At the HSE06 level, NaCdO₂H (Cmcm, No. 63) shows a calculated least direct gap of 3.03 eV.

At the PBEsol level, La2NiIrSi2 (Imm2) shows a magnetic moment of 0.0 μB per atom.

At the HSE06 level, KZnSb (P4/nmm) shows a formation energy of -0.4 eV per atom.

According to r2SCAN, Hg₃IrTm₄ (Im-3m, No. 229) has a volume of 23 Å³ per atom.

According to r²SCAN with independent particles and G0W0's gap, Ba3Sc2O5Te (P4/mmm) has an electronic permittivity by independent particles of 4.49, a Abbe number of 23.5, a spread of the onset of absorption between polarisations of 0.72 eV and an absorption coefficient at 285 nm of 6.36 per μm.

At the anisotropic Eliashberg theory in PBEsol level, Nb3Be2 (P4/mbm) shows a superconducting temperature by anisotropic Eliashberg theory of 5.9 K. When Nb3Be2 (P4/mbm) is measured, the superconducting temperature is 2.3 K (tetragonal).

According to HSE06, trirutile Ta₂MgO₆ has a calculated least direct gap of 4.48 eV. In experiments on it, the optical gap is 4.28 eV (at an unstated temperature, from the absorption edge in transmission, on a single crystal).

According to LDA, AuNbTi₂ (P4₂/mmc, No. 131) has a volume of 16 Å³ per atom.

According to r²SCAN+rVV10, SnPbIn₂Na₄ (Pmmm, No. 47) has a density of 5.20 g/cm³, an energy above competing phases of 73 meV/atom, a cohesive energy of 2.23 eV/atom and a states at Fermi level of 0.41 per eV per atom.

According to Boltzmann equation in PET-MAD, on a structure that the potential relaxed and DFT didn't, ZnSrAsF (P4/nmm, No. 129) (temperature: 300) has a share of the lattice thermal conductivity that is tunnelling between modes at 300 K by the Boltzmann equation in a learned potential of 4 %, a share of the heat-carrying phonons' scattering that is by four-phonon collisions at 300 K by the Boltzmann equation in a learned potential of 7 % and a free path beyond which half of the heat is carried at 300 K by the Boltzmann equation in a learned potential of 19.4 nm.

According to r²SCAN+D4, ZnB2O4 (C2) has a formation energy of -2.3 eV per atom.

According to r2SCAN, TaCsF₆ (R-3, No. 148) has a volume of 18 Å³ per atom.